{"formula": "Y4Co7Ga", "sg": "R-3m", "xc": "r2SCAN meta-GGA", "atomic volume [Å3/atom]": 16.1}
{"formula": "IrSn₂Sb", "sg": "Cmce", "xc": "r2SCAN meta-GGA", "atomic volume [Å3/atom]": 22.4}
{"formula": "Bi₂₀Se₃", "sg": "R-3m", "xc": "r2SCAN+D4", "atomic volume [Å3/atom]": 34.3}
{"formula": "Pt₅ZnSe", "sg": "P4/mmm", "xc": "r2SCAN meta-GGA", "atomic volume [Å3/atom]": 16.1}
{"formula": "CuBe2GaSe4", "sg": "I-42m", "xc": "r2SCAN meta-GGA", "atomic volume [Å3/atom]": 19.4}
{"formula": "lutetium(III) oxide", "sg": "R-3c", "xc": "HSE06 hybrid DFT", "atomic volume [Å3/atom]": 13.7, "lab value": "Lu2O3 (I213): volume 13.94 Å³/atom (diffraction)"}
{"formula": "CdIn₃₉Bi₃₉O", "sg": "Pm", "xc": "r2SCAN+rVV10", "atomic volume [Å3/atom]": 30.2}
{"formula": "VW₄", "sg": "I4/m", "xc": "r2SCAN meta-GGA", "atomic volume [Å3/atom]": 15.3}
{"formula": "Ta2MnCo3", "sg": "P63/mmc", "xc": "r2SCAN meta-GGA", "atomic volume [Å3/atom]": 13.0}
{"formula": "CrSi2", "sg": "I4/mmm", "xc": "r2SCAN meta-GGA", "atomic volume [Å3/atom]": 11.6, "lab value": "CrSi2 (P6422): volume 12.02 Å³/atom (diffraction)"}
{"formula": "Zr₄MoC₂N₂", "sg": "I4/mmm", "xc": "r2SCAN meta-GGA", "atomic volume [Å3/atom]": 13.2}
{"formula": "TlGa₇Br₈Cl₈", "sg": "P1", "xc": "rev-vdW-DF2", "atomic volume [Å3/atom]": 30.2}
{"formula": "CsY₃₆N₃₆", "sg": "P4/mmm", "xc": "r2SCAN+rVV10", "atomic volume [Å3/atom]": 17.0}
{"formula": "Cs₂Ba₃W₃Re₂O₂₀", "sg": "I4₁/a", "xc": "r2SCAN meta-GGA", "atomic volume [Å3/atom]": 18.3}
{"formula": "AlCr₃O₆", "sg": "R-3", "xc": "r2SCAN meta-GGA", "atomic volume [Å3/atom]": 9.6}
{"formula": "Ho₃As₅O₁₂", "sg": "R3", "xc": "HSE06 hybrid DFT", "atomic volume [Å3/atom]": 14.6}
{"formula": "CoRh₂Zn", "sg": "Fm-3m", "xc": "OFR2", "atomic volume [Å3/atom]": 13.0}
{"formula": "InV₃O₉", "sg": "C2/c", "xc": "r2SCAN meta-GGA", "atomic volume [Å3/atom]": 16.7}
{"formula": "Sr₄AgTa₃O₁₂", "sg": "P2₁/c", "xc": "r2SCAN meta-GGA", "atomic volume [Å3/atom]": 13.6}
{"formula": "KSrBiMoO₆", "sg": "Pna2₁", "xc": "HSEsol", "atomic volume [Å3/atom]": 18.4}
{"formula": "orthorhombic Bi₂MoO₆", "xc": "r2SCAN meta-GGA", "atomic volume [Å3/atom]": 13.9, "lab value": "volume 13.59 Å³/atom (diffraction)"}
{"formula": "KW₃Si₆N₁₂", "sg": "P-62m", "xc": "r2SCAN meta-GGA", "atomic volume [Å3/atom]": 13.9}
{"formula": "Ba₂Ce(O₂)₄", "sg": "I-42m", "xc": "r2SCAN meta-GGA", "atomic volume [Å3/atom]": 18.1}
{"formula": "Mg5Te4S", "sg": "I-4m2", "xc": "r2SCAN+rVV10", "atomic volume [Å3/atom]": 30.9}
{"formula": "Sc₅AgHg₂", "sg": "I4/mcm", "xc": "r2SCAN meta-GGA", "atomic volume [Å3/atom]": 21.8}
{"formula": "Ni₂RuWRe₂O₁₂", "sg": "Cmmm", "xc": "r2SCAN meta-GGA", "atomic volume [Å3/atom]": 10.7}
{"formula": "Ti₆O₂N", "sg": "P-31m", "xc": "r2SCAN meta-GGA", "atomic volume [Å3/atom]": 12.1}
{"formula": "NiCuBi₂", "sg": "P-3m1", "xc": "r2SCAN meta-GGA", "atomic volume [Å3/atom]": 20.3}
{"formula": "Ca₇CuAl₁₇Se₃₂", "sg": "P1", "xc": "r2SCAN meta-GGA", "atomic volume [Å3/atom]": 25.4}
{"formula": "Na4FeS4", "sg": "P-421c", "xc": "r2SCAN+rVV10", "atomic volume [Å3/atom]": 21.6}
{"formula": "LiAg2GaAl2O6", "sg": "R-3m", "xc": "r2SCAN meta-GGA", "atomic volume [Å3/atom]": 10.3}
{"formula": "CdS₂", "sg": "P-42₁m", "xc": "r2SCAN meta-GGA", "atomic volume [Å3/atom]": 22.4}